Calculated properties

[DD-r²SCANH] YGaI2Cl2 (P-1), -1% biaxial strain in the (001) plane: calculated band gap = 3.3 eV
[DFT (PBEsol)] MnCoPtAl (No. 216), +1% equibiaxial strain in (110), other strain components zero: calculated band gap = 0.0 eV
[HSE06 hybrid DFT] K6Fe2O5 (No. 8), uniaxial [001] strain of +1.6%: calculated band gap = 2.7 eV
[HISS] Al2SiO5 (No. 63), keeping the Al2TiO5 lattice: calculated band gap = 7.8 eV [experiment: unstrained Al2SiO5 (Pnma): band gap 9.1 eV (single crystal, XPS valence edge plus core-level electron energy loss onset)]
[rSCAN] Sr2HfSnO6 (No. 12), P = 10 GPa: calculated band gap = 5.4 eV
[r2SCAN meta-GGA] AgNbWO6 (P-421m): calculated band gap = 2.5 eV
[B3LYP] C2H7N3O2 (No. 2): calculated band gap = 5.5 eV
[ωB97X] cadmium cyanamide (No. 166), -2.4% equibiaxial strain in (0001), other strain components zero: calculated band gap = 8.5 eV